Computed values

1. TiV4Nb in F-43m: hybrid DFT (HSE06) density of states within about 0.2 eV of the Fermi energy 1.587 states/eV per atom
2. CaCl2HgO2Pb in Cm, no. 8: DFT (r2SCAN) average electron effective mass 0.71 m_0
3. Cd6S5Te in R3, no. 146, at 3 GPa: M06-SX calculated minimum vertical band gap 2.074 eV
4. Ag2MnS4Si in I-42m, no. 121, spins up-up-down: DFT (r2SCAN) maximum site-projected spin moment 4.234 μB, energy difference ΔE with respect to the FM-initialised solution -4.002 meV per Mn atom
5. C10H8N2 in P2_1/c, no. 14, +3% uniaxial strain along [001]: rVV10 calculated minimum vertical band gap 3.024 eV
6. SiTa3 in I-4, no. 82: DFT (r2SCAN) density of states within about 0.4 eV of the Fermi energy 0.601 states/eV per atom
7. CoNi3 in P6_3/mmc, no. 194, +2.4% biaxial strain in the (0001) plane: EAM (force field) elastic strain energy 13.71 meV/atom, average of the two in-plane principal stresses (tension taken as positive) 7.747 GPa
8. SrCrF4 in I4/mcm, spins alternating (101) planes: hybrid DFT (HSE06) calculated energy band gap 4.66 eV
9. AgBi in Cmcm, no. 63: MACE-MPA-0 (machine-learned potential) (remark: doubtful: it relaxed to a cell whose proportions differ from the given one's by over 8%) mean atomic volume 24.9 Å³/atom
10. O4Pb2Si in Pnma, no. 62: DFT (r2SCAN) mean atomic volume 15.4 Å³/atom; vs measured: O4Pb2Si (C2): volume = 16.01 Å³/atom (diffraction)
11. Al2BiLaO6 in P-3m1, no. 164: MACE-MPA-0 (machine-learned potential) mean atomic volume 13.4 Å³/atom
12. AuRhTa in I4mm, no. 107, -2.4% biaxial strain in the (001) plane: DFT (r2SCAN) calculated energy band gap 0.00 eV
13. LiNaS4Sc2 in P3m1, no. 156, at 4 GPa: hybrid DFT (HSE06) mean atomic volume 18.1 Å³/atom
14. Ge3SiSn4 in R3m, no. 160, +0.75% uniaxial strain along [0001]: HLE17 density of states within about 0.2 eV of the Fermi energy 0.103 states/eV per atom
15. Cu2HfS4Zn in Pmn2_1, no. 31: DFT (PBEsol) formation energy per atom -0.80 eV per atom
16. YCu7O12 in Im-3: DFT (r2SCAN) mean atomic volume 9.5 Å³/atom